According to PBE, In<sub>2</sub>AlSbAs<sub>2</sub> (Cm) has an average volume per atom of 29.5 Å3/atom. According to MACE-MPA-0 (machine-learned potential), rock-salt ScSe (Fm-3m) has an average volume per atom of 20.3 Å3/atom. In experiments on it, the volume is 20.09 Å³/atom (diffraction).